crystal & symmetry & system & expt. & theory & remark & volume [Å³ per atom] \\
\hline
indium aluminum nitride (InAl$_{2}$N$_{3}$) & Cm, #8 & -2.4% biaxial strain in the (010) plane & - & MACE-MPA-0 (machine-learned potential) & - & 11.8 \\
mercury zinc sulfide (Hg$_{6}$ZnS$_{7}$) & I-4m2, #119 & at 2 GPa & - & DFT-LDA & - & 23.2 \\
rock-salt TiC & Fm-3m & -1% uniaxial strain along [001] & unstrained TiC (Fm-3m): volume 10.13 Å³/atom (diffraction) & GGA-PBE & - & 10.1 \\
LaFe3B4O12 & R32 & - & volume 10.09 Å³/atom (diffraction) & r2SCAN meta-GGA & not the ground state & 10.3 \\